DFT results

According to WC, the (10-10) surface of InN (12.4 Å film) has an electron affinity χ of 4.99 eV. When InN (P63mc) is measured, the electron affinity is 5.8 eV (approximate).

According to DFT (r2SCAN), the (110) surface of chalcopyrite CdSnP2 (space group I-42d) (8.3 Å film) has an ionization potential of 5.47 eV.

According to DFT-LDA, the (100) surface of FeSbAs (space group Pmn2_1) (7.5 Å film) (remark: doubtful) has a DOS near EF (about ±0.2 eV) of 0.838 states/eV per atom.

At the DFT-LDA level, the (110) surface of AgCdIn (space group Fmmm) (7.0 Å film) shows an E_surf of 0.84 J/m^2.

According to DFT (PBEsol), a neutral interstitial Li atom in wurtzite CdS (space group P6_3mc) (36-atom cell, Cd-rich) (remark: doubtful: it includes the strain energy of another functional's geometry) has a ΔEf of -0.33 eV.

At the DFT (PBEsol) level, the (110) surface of Sr2HfSiO6 (space group Fm-3m) (8.2 Å film) shows an electron affinity χ of 3.89 eV.

According to DFT-LDA, a Bi-for-Se substitution in Sn2S3Se (space group Ima2) (1 in 4) (remark: doubtful) has a substitution energy E_sub of 1.31 eV.

According to DFT-LDA, W substituting for Zr in ZrCl3 (space group P63/mcm) (1 in 6) (remark: doubtful: it includes the strain energy of another functional's geometry) has a substitution energy E_sub of 4.68 eV.

According to r²SCAN+rVV10, the (10-10) surface of Pb2SnSeTe2 (space group P-3m1) (11.8 Å film) has an electron affinity χ of 4.00 eV.

At the DFT (PBEsol) level, the (100) surface of Ag2Ti2SiGe (space group Pmn2_1) (7.6 Å film) shows a theoretical energy band gap of 0.00 eV.

At the DFT-LDA level, a nanosheet of orthorhombic As (1 layer) (remark: doubtful: the gap is so narrow that the bands may be crossed or inverted) shows a theoretical minimum direct energy gap of 0.059 eV. As measured, bulk As (Cmce) has a band gap of 0.29 eV (quoted from a scanning tunnelling study).

According to r²SCAN+rVV10, a nanosheet of NbSnS2Se2 (space group Cm) (1 layer) has a DOS near EF (about ±0.2 eV) of 0.419 states/eV per atom.

At the DFT (PBE) level, Al6PAs4Sb (space group P3m1) shows an a of 4.083 Å and a c lattice constant of 20.04 Å.

According to DFT (PBEsol), a (110) thin film of NiAg (about 8 Å thick, with Li for the outermost Ag) has a total magnetic moment per atom of 0.16 μ_B/atom.

At the rVV10 level, a nanosheet of Cu2SO4 (space group Fddd) (1 layer) shows a cleavage energy Ecl of 0.52 J/m^2.

According to PBE+D3(BJ), VPBr (space group P63mc) (remark: doubtful) has a DOS near EF (about ±0.4 eV) of 0.661 states/eV per atom and a spin polarisation in the vicinity of the Fermi level of -6.93 %.

At the WC level, MgCuAl2 (space group Cmcm) shows a DOS near EF (about ±0.2 eV) of 0.276 states/eV per atom.

According to DFT (PBE), a neutral vacancy on the Al sublattice (site 2 of 2) in InAl2BP4 (space group P3m1) (32-atom cell, from the pure elements) has a ΔEf of 3.65 eV.

At the r²SCAN+rVV10 level, the (110) surface of TiNi2AuZn2 (space group P4mm) (6.3 Å film) (remark: doubtful: it includes the strain energy of another functional's geometry) shows an E_surf of 1.80 J/m^2.

According to PET-OMAD-S (machine-learned potential), the (11-20) surface of Ti4CN3 (space group R-3m) (4.5 Å film) has an E_surf of 3.43 J/m^2.

At the DFT (PBEsol) level, a neutral vacancy on the Al sublattice (site 4 of 5) in GaAl7N8 (space group Pmm2) (32-atom cell) (remark: doubtful: the moment doesn't fit the electron count, so bands are partly filled on this k-mesh) shows a total magnetization of the cell of 2.5 μ_B and a largest atomic spin magnetic moment of 0.438 μ_B.

At the DFT (r2SCAN) level, a neutral vacancy on the Ta sublattice (site 1 of 2) in Ta2Mo2AsP3 (space group Cm) (24-atom cell, from the pure elements) shows a ΔEf of 2.72 eV.

According to DFT-LDA, the (110) surface of NaSi2N3 (space group Cmc2_1) (9.5 Å film) has an electron affinity χ of 1.66 eV.

According to DFT (r2SCAN), a neutral vacancy on the Si sublattice (site 2 of 2) in Pd2Si (space group P31m) (27-atom cell, Si-rich) (remark: doubtful: it includes the strain energy of another functional's geometry) has a ΔEf of 2.46 eV.